Crystal  Space group  System  expt.  Theory  Remark  Magnetic moment [μB/atom]
NiCo5  P2/m  on the lattice of NiCu5  -  HISS  doubtful: the cell isn't fully relaxed  1.7
Ni3Pd  Pm-3m, #221  lattice parameters set to Ni3Fe values  unstrained Ni0.75Pd0.25 (alloy, Fm-3m): saturation moment per atom 0.59 μB  HISS  -  0.7
gamma′-Ni3Al  Pm-3m, #221  under biaxial strain of +2.4% in the (110) plane  unstrained Ni3Al (L12, Pm-3m): saturation moment per atom 0.0575 μB  r2SCAN+SOC  -  0.2
MoCo2NiAl2  I4mm, #107  -  -  PBEsol+SOC  -  0.1
Nb2Co  I4/mmm, #139  -  -  LAK  -  0.5
MgMn2O3  Immm, #71  -  -  TM  not the ground state  1.7
NiCu  Pm-3m  -  -  HISS  -  0.4
FeNi7  Fm-3m, #225  -  -  WC  -  0.9
AgCuF6  P312, #149  -  -  HSE06  -  0.0
FeAs2O  Pmc21, #26  uniaxial strain ε = -3.6% along [100]  -  rVV10  -  0.0
DyAu3Ga2  P6/mmm  -  -  PBEsol  -  0.8
CsLiMnTe2  I-4m2, #119  (001) plane strained biaxially by +1.6%, remaining dimensions unchanged  -  LAK  not the ground state  1.0
Co2NiPt2Cu  I4/mmm, #139  -  -  HSE06  -  1.0
NbFePt2  P4/mmm, #123  -  -  LDA  -  0.2
Co2NiAl  P4/mmm, #123  uniaxial strain ε = -3% along [110]  -  PBEsol  -  0.7
GeCu2O4  Fddd, #70  under biaxial strain of +2% in the (110) plane  -  r2SCAN  -  0.0